Computed values

Al2GaP2As (space group I4mm), +1.5% biaxial strain in the (110) plane
functional: PET-OMAD-S (machine-learned potential)
atomic volume: 17.2 Å³ per atom

Li2PtIn (space group F-43m, No. 216)
functional: PBEsol
atomic volume: 15.6 Å³ per atom

double perovskite Ba2CdWO6 (space group Fm-3m)
functional: vdW-DF3-opt2
atomic volume: 14.7 Å³ per atom

SrMg5P4 (space group P-3m1)
functional: HSE06
atomic volume: 21.2 Å³ per atom

AgInSb (space group R3m, No. 160)
functional: PBEsol
remark: doubtful: it relaxed to a cell whose proportions differ from the given one's by over 8%
atomic volume: 22.7 Å³ per atom

Ag4Al3GaTe8 (space group Cm, No. 8)
functional: PBEsol
atomic volume: 30.2 Å³ per atom

ScB3N4 (space group Amm2, No. 38), Ima2 order
functional: r2SCAN
atomic volume: 8.2 Å³ per atom

CSe2 (space group Cmce, No. 64)
functional: LDA
atomic volume: 24.5 Å³ per atom

TiFeSi (space group P6_3/mmc, No. 194)
functional: PET-OMat-S (machine-learned potential)
atomic volume: 13.0 Å³ per atom
experiment: TiFeSi (Ima2): volume = 13.23 Å³/atom (diffraction)

Mg4Rh2CoAu (space group R-3m)
functional: r2SCAN
atomic volume: 15.2 Å³ per atom

MgGeAs2 (space group I-42d, No. 122)
functional: PBEsol
atomic volume: 24.6 Å³ per atom

CaV2O6 (space group P4/mmm, No. 123)
functional: HSE06
atomic volume: 11.1 Å³ per atom

RbInBiH (space group R3m, No. 160)
functional: PBEsol
atomic volume: 31.3 Å³ per atom

PbZnSe2 (space group P4/mmm, No. 123)
functional: r2SCAN
atomic volume: 24.5 Å³ per atom

C5H5Cl3GaN (space group P21/c)
functional: PET-MAD-S 1.6+D3(BJ) (machine-learned potential)
atomic volume: 14.7 Å³ per atom
experiment: volume = 14.96 Å³/atom (123 K, diffraction)

Ba4Ga3Ge (space group Pmm2)
functional: r2SCAN
atomic volume: 34.9 Å³ per atom

Zr4SnC2Se (space group P-6m2, No. 187)
functional: MACE-MPA-0 (machine-learned potential)
atomic volume: 17.3 Å³ per atom

InGa7Se7S (space group P3m1, No. 156), +2% biaxial strain in the (0001) plane
functional: r2SCAN+D3(BJ)
atomic volume: 25.4 Å³ per atom

Ir12Co2Ru (space group I4/m, No. 87)
functional: PBEsol
atomic volume: 13.6 Å³ per atom

Sr2ZrTiO6 (space group C2/m, No. 12)
functional: PBEsol
atomic volume: 12.7 Å³ per atom

Sc2S3 (space group Fddd, No. 70), at 1 GPa
functional: r2SCAN+D3(BJ)
atomic volume: 20.6 Å³ per atom

1T-TiS2 (space group P-3m1), -1% uniaxial strain along [0001]
functional: r2SCAN+D3(BJ)
atomic volume: 18.8 Å³ per atom
experiment: unstrained TiS2 (P-3m1): volume = 19.14 Å³/atom (diffraction)

LaTlSeTe (space group P-6m2, No. 187)
functional: PBEsol
atomic volume: 33.4 Å³ per atom

4H-ZnS, +0.5% biaxial strain in the (11-20) plane
functional: HSE06
atomic volume: 20.1 Å³ per atom
experiment: unstrained ZnS (4-layer polytype, P63mc): volume = 19.81 Å³/atom (diffraction)